Simulation summary

[PBEsol] YAlO3 (Pnma), +1% biaxial strain in the (001) plane: atomic volume = 10 A^3/atom [measured: unstrained YAlO3 (P63/mmc): volume = 12.34 Å³/atom (diffraction)]
[PET-OMat-S (machine-learned potential)] Cd4Sn3Se2Te5 (#160): atomic volume = 29 A^3/atom
[SevenNet-0 (machine-learned potential)] YZnAl (#194), biaxially strained by -2.4% in the (0001) plane: atomic volume = 21 A^3/atom
[N12] Pd4InSn2Sb (#25): atomic volume = 18 A^3/atom
[r²SCAN] Mg2LaPt (#63): atomic volume = 23 A^3/atom
[PBEsol] alpha-PbO2, uniaxial strain ∥ [001]: -1.6%: atomic volume = 14 A^3/atom [measured: unstrained PbO2 (Pbcn): volume = 13.49 Å³/atom (diffraction)]
[rev-vdW-DF2] Zr3STe5 (#156): atomic volume = 29 A^3/atom
[AM05] Cr2N (#136): atomic volume = 10 A^3/atom [measured: Cr2N (P-31m): volume = 9.97 Å³/atom (diffraction)]
[r²SCAN] RbSbV2O6 (#121), at a pressure of 9 GPa: atomic volume = 11 A^3/atom
[r2SCAN+D3(BJ)] WS2 (P-6m2), at 1 GPa: atomic volume = 18 A^3/atom [measured: WS2 (R3m) at ambient pressure: volume = 17.74 Å³/atom (diffraction)]
[SevenNet-0 (machine-learned potential)] Hf5BSn3 (#193): atomic volume = 20 A^3/atom
[PBEsol] ScCo2Sn (#123), ordering with P4/mmm symmetry, 33% of pairs unlike: atomic volume = 15 A^3/atom [measured: ScCo2Sn (Fm-3m): volume = 14.81 Å³/atom (diffraction)]
[SevenNet-l3i5 (machine-learned potential)] NbVSi3C5 (#156): atomic volume = 11 A^3/atom
[PBEsol] WNi2 (#63): atomic volume = 12 A^3/atom
[MACE-MPA-0 (machine-learned potential)] Li2CaZrAs4 (P4mm), +1.5% biaxial strain in the (110) plane: atomic volume = 20 A^3/atom
[r²SCAN] Nb5MoSn2 (#115), biaxially strained by -1% in the (001) plane: atomic volume = 18 A^3/atom
[SevenNet-l3i5 (machine-learned potential)] Cr6Ni3Pt (#38), at a pressure of 8 GPa: atomic volume = 11 A^3/atom
[r2SCAN+D3(BJ)] C2H8BrNOGe (#2), at a pressure of 4.5 GPa: atomic volume = 9 A^3/atom
[HSE06] Ni2CuAl4 (C2/m): atomic volume = 14 A^3/atom
[r²SCAN] Ca2Y2O4IBr (#99): atomic volume = 21 A^3/atom
[PBEsol] W2NiAg (#25), at a pressure of 4 GPa: atomic volume = 14 A^3/atom
[r²SCAN] SrLuF5 (C2/c): atomic volume = 13 A^3/atom
[PBEsol] HfZrTi2Nb4Ge4 (#38), uniaxial strain ∥ [100]: +2%: atomic volume = 18 A^3/atom
[PBEsol] TiGeSe (#129): atomic volume = 17 A^3/atom